Calculated properties

TM predicts that W2Sn3S6Se4 (space group P3m1) (remark: doubtful: it includes the strain energy of another functional's geometry) has a ΔHf of -0.41 eV atom⁻¹. v2-sregTM gives Mo6NbTaTi (space group P312) (+1.5% (0001) biaxial strain) a calculated E_gap of 0.00 eV. SevenNet-l3i5 (machine-learned potential) gives Y2SbO2 (space group I4/mmm) a bulk modulus K of 75 GPa. DFT (r2SCAN) gives VSc2AsO8 (space group I-4) (+2% strain applied along the [001] axis) (remark: doubtful) a directional harmonic mean hole mass ⟨1/mh*⟩⁻¹ of 2.573 m_0. r2SCAN-L gives RuTiPb4O8 (space group Cmmm) a magnetization M of 0.14 μ_B/atom. DFT-PBEsol predicts that GaZnScO4 (space group R3m) (+2.4% (0001) biaxial strain) has a mean atomic volume of 11.6 Å3/atom. MACE-MPA-0 (machine-learned potential) gives Ir4MoTi3 (space group R-3m) a mean atomic volume of 15.2 Å3/atom. MACE-MPA-0 (machine-learned potential) predicts that Ni6Pd5Co (space group Pmm2) has a bulk modulus K of 176 GPa. SCAN+rVV10 gives GaVO4 (space group P2/c) a ΔHf of -2.40 eV atom⁻¹. PET-OMat-S (machine-learned potential) gives LaCoNb2O7Br (space group P4/mmm) (+1.5% biaxial strain in the (001) plane) a mean atomic volume of 15.8 Å3/atom. DFT (r2SCAN) predicts that Al2WNb3B2 (space group P3m1) has a ΔHf of -0.42 eV atom⁻¹. WC predicts that MnScCsI6 (space group P312) has a magnetization M of 0.56 μ_B/atom. DFT-PBEsol gives FeLuSi (space group Cmcm) a density of states within about 0.2 eV of the Fermi energy of 0.794 states/eV per atom, a spin polarization P close to the Fermi level of -21.91 %, a shear modulus (VRH average) of 74.34 GPa, a Hill-averaged Young's modulus of 187.8 GPa, a largest on-site spin moment of 0.943 μB and a total-energy difference E − E_Pnma of 52.30 meV per atom. HSE06+D3 gives SnGeS2Se2 (space group Cm) (+1% (100) biaxial strain) a calculated E_gap of 1.25 eV. rVV10 gives IAtCl2 (space group P-1) a frequency of the lowest Γ-point optical mode (negative values denote imaginary frequencies) of 34.27 cm⁻¹. BEEF-vdW predicts that Co3MoSiGe3 (space group P1) has a mean atomic volume of 13.2 Å3/atom. r2SCAN+D3(BJ) gives C14H16N2Se6 (space group P-1) (at 4 gigapascals) an average electron effective mass of 1.42 m_0. DFT (LDA) predicts that SrRhIrGe2 (space group I-4m2) (+1.5% biaxial strain in the (110) plane) has a mean atomic volume of 18.5 Å3/atom. AM05 predicts that BiZrSc (space group I4/mmm) has a calculated E_gap of 0.00 eV. GFN1-xTB (tight binding) gives Si (space group Pm-3m) a mean atomic volume of 17.4 Å3/atom. When Si (Fd-3m) is measured, the volume is 20.02 Å³/atom (diffraction). SOGGA predicts that Nb2CuSb3 (space group P-4m2) has an elastic tensor component C33 of 257.6 GPa, an elastic tensor component C44 of 91.61 GPa, a VRH Poisson's ratio of 0.246, an isotropic aggregate VP of 5.359 km s⁻¹, a S-wave velocity of the polycrystalline material of 3.111 km s⁻¹ and an elastic-constant Debye temperature TD of 384.6 K. SOGGA gives a nanosheet of GeSeTe (isotropic in-plane strain of -0.5%) (remark: without LO-TO splitting) a maximum zone-center phonon frequency (no LO-TO splitting) of 258 cm⁻¹. PET-OMAD-S (machine-learned potential) predicts that ZnBaGeS4 (space group P21/m) (remark: without LO-TO splitting) has a maximum zone-center phonon frequency (no LO-TO splitting) of 421 cm⁻¹. revTPSS predicts that NiPtHf2Si4 (space group Pm) (-0.75% (001) biaxial strain) has a density of states within about 0.2 eV of the Fermi energy of 0.271 states/eV per atom. optB88-vdW predicts that CuAu3La4 (space group Pmm2) has a density of states within about 0.2 eV of the Fermi energy of 0.812 states/eV per atom. DFT-PBEsol gives 9R-ZnS (space group R3m) a bulk modulus K of 79 GPa. Experiment gives ZnS (β, F-43m) a bulk modulus of 76.6 GPa. hybrid DFT (HSE06) gives Cd3BeSeTe3 (space group P3m1) a calculated E_gap of 1.43 eV. PET-OMAD-S+D3(BJ) (machine-learned potential) predicts that HfZnN2 (space group P3m1) has a bulk modulus K of 207 GPa. DFT-PBEsol gives Cu2Cr3SbS8 (space group R-3m) a S-wave velocity of the polycrystalline material of 3.063 km s⁻¹ and an elastic-constant Debye temperature TD of 394.4 K. DFT-PBEsol predicts that AlGaZnS4 (space group I-4) (at 2 gigapascals) has a frequency of the lowest Γ-point optical mode (negative values denote imaginary frequencies) of 105.4 cm⁻¹. DFT (r2SCAN) gives La6SbBi5 (space group C2/m) (-1.5% strain applied along the [100] axis) a maximum first-shell bond length around antimony of 3.296 Å and an average lateral strain of 0.457 %. DFT-PBEsol predicts that body-centered cubic W has a bulk modulus K of 323 GPa. In experiments on it, the bulk modulus is 300 GPa (single crystal, from single-crystal elastic constants).